Simulation summary

| compound | space group | system | observed | theory | remark | result |
|---|---|---|---|---|---|---|
| ordered Ga$_{0.25}$Al$_{0.75}$N | P$\bar{4}$m2, tetragonal | under biaxial strain of -1.2% in the (001) plane | - | OFR2 | - | ΔE vs. the undeformed cell 2.691 meV per atom; mean biaxial stress (tension positive) -3.472 GPa |
| Sc$_2$TaNbGe$_2$ | P$\bar{4}$m2, tetragonal | - | - | r²SCAN | - | density of states within about 0.2 eV of the Fermi energy 0.920 states/eV per atom |
| tetragonal YSi$_2$ | - | under biaxial strain of +0.5% in the (001) plane | unstrained YSi2 (P6/mmm): volume 17.71 Å³/atom (diffraction) | HSE06 | - | cell volume per atom 19.2 Å3/atom |
| Hf3Zn2In | P4/mmm | - | - | PBEsol | - | bulk modulus B$_0$ 115 GPa |
| Li$_2$HfCl$_6$ | R$\bar{3}$, rhombohedral | -3% strain along the [11$\bar{2}$0] axis, no transverse cell relaxation | - | HSE06+D3 | - | calculated direct band gap 5.708 eV; ΔE vs. the undeformed cell 3.478 meV per atom; uniaxial stress σ (positive in tension) -1.554 GPa |
| Cd$_3$S$_2$Se | Cmc2$_1$, orthorhombic | - | - | r2SCAN+SOC | - | cell volume per atom 26.5 Å3/atom |
| SrMoO4 | Cmcm | - | SrMoO4 (I41/a): shear modulus 33.4 GPa (Hill average from single-crystal elastic constants, ultrasonic pulse), Young's modulus 87 GPa, Poisson's ratio 0.3, longitudinal speed of sound 5.106 km/s (298 K, Hill average from single-crystal elastic constants, ultrasonic pulse), transverse speed of sound 2.712 km/s (Hill average from single-crystal elastic constants, ultrasonic pulse) | PBEsol | - | shear modulus (VRH average) 17.86 GPa; Hill-averaged Young's modulus 47.53 GPa; polycrystalline Poisson's ratio ν (Hill average) 0.330; polycrystalline longitudinal sound velocity 4.101 km s⁻¹; transverse elastic wave velocity in the polycrystal 2.064 km s⁻¹ |
| CoPt$_4$Ni | P4/mmm, tetragonal | uniaxial [100] strain of +2.25% | - | PBEsol | without LO-TO splitting | top zone-centre optical mode 248 1/cm |